Al2SSe2 [I41md], with the lattice vectors of Ga2SSe2 by rev-vdW-DF2 -> calculated smallest direct gap 2.582 eV
ordered AcLuTe2.5S0.5 [Cm], biaxially strained by -2.4% in the (010) plane by r²SCAN -> lowest optical phonon at the zone centre (negative if imaginary) 35.62 cm⁻¹
GeSn2C3 [P3m1] by MACE-MPA-0 (machine-learned potential) -> bulk modulus 158 GPa
Y2PtGa3 [Cm] by PET-OMAD-S (machine-learned potential) (remark: without LO-TO splitting) -> highest zone-center phonon frequency 218 cm-1
monoclinic gallium sesquiselenide by LDA -> volume 24 Å³/atom; vs experiment: volume 24.56 Å³/atom (diffraction)
K2BaCdBiSb [I212121] by vdW-DF3-opt1 -> formation energy -0.6 eV/atom
Sb4Se2S [R-3m], at 1.5 GPa by HSE06+D3(BJ) -> volume 25 Å³/atom
Si5C [P3m1], ε_biax = +1.6% in the (0001) plane, all other strains zero by Tersoff (force field) (remark: without LO-TO splitting) -> highest zone-center phonon frequency 818 cm-1
BaZn [Cmcm] by PBEsol -> electron-phonon coupling constant λ 0.635, electrons' mean free path at 300 K 3.416 nm
Ti4CN3 [Cmmm] by vdW-DF3-opt1 -> calculated band gap 0.0 eV
Y2ZnIn [P4/mmm] by LAK -> volume 26 Å³/atom
Hf2ZrGa3 [Cmmm], biaxially strained by +2.25% in the (001) plane by r²SCAN -> lattice constant a 4.342 Å, lattice constant b 13.06 Å, lattice constant c 3.954 Å, density 9.738 g/cm³, mean distance to the nearest neighbour 2.923 Å, shortest distance from Zr to its first shell of neighbours 2.936 Å
TiRu2RhAl2 [Cmmm], [010] axis strained uniaxially by +2.4% by AM05 -> density of states within about 0.2 eV of the Fermi level 0.423 states/eV per atom
YRu2Ga3 [P6/mmm] by HSE06 (remark: without LO-TO splitting) -> highest zone-center phonon frequency 293 cm-1
L12 Pt3Ag [Pm-3m], -1% uniaxial strain along [110] by r²SCAN -> lowest optical phonon at the zone centre (negative if imaginary) 118.9 cm⁻¹
Sc4RuIr3 [I4/mmm] by PBEsol -> phonon-limited resistivity at 300 K 3 μΩ cm
Ta2RuCN2 [Pm] by HSE06 -> density of states within about 0.2 eV of the Fermi level 0.290 states/eV per atom
carborundum [Imm2] by PBEsol (remark: without LO-TO splitting) -> highest zone-center phonon frequency 917 cm-1; vs experiment: SiC (3C (zinc blende), F-43m): highest zone-centre phonon 797.5 cm⁻¹ (292 K, FTIR reflectance)
ordered Mg0.5Cd0.5Te [Pmc21] by PBEsol -> formation energy -0.6 eV/atom
Hf3Sn [Pm-3m] by r²SCAN (remark: without LO-TO splitting) -> highest zone-center phonon frequency 158 cm-1
lithium metaniobate [P-1] by r²SCAN -> lattice constant a 5.077 Å, lattice constant b 5.168 Å, lattice constant c 5.314 Å, density 3.991 g/cm³, mean distance to the nearest neighbour 1.944 Å; vs experiment: LiNbO3 (ilmenite, R3c): density 4.628 g/cm³ (single crystal)
ordered Mg0.75Zn0.25O [Pm-3m], [111] axis strained uniaxially by -4.5% by PBEsol on HSE06 bands+SOC -> electron mobility at 300 K (mean over directions) 333.0 cm²/(V s), electron mobility at 300 K (along the stress) 321.6 cm²/(V s), electron mobility at 300 K (across the stress, on average) 338.6 cm²/(V s)
C5Ge4Si3 [P3m1] by vdW-DF-cx -> density of states within about 0.4 eV of the Fermi level 0.154 states/eV per atom
BaPt3Cu2 [P6/mmm] by r²SCAN -> volume 18 Å³/atom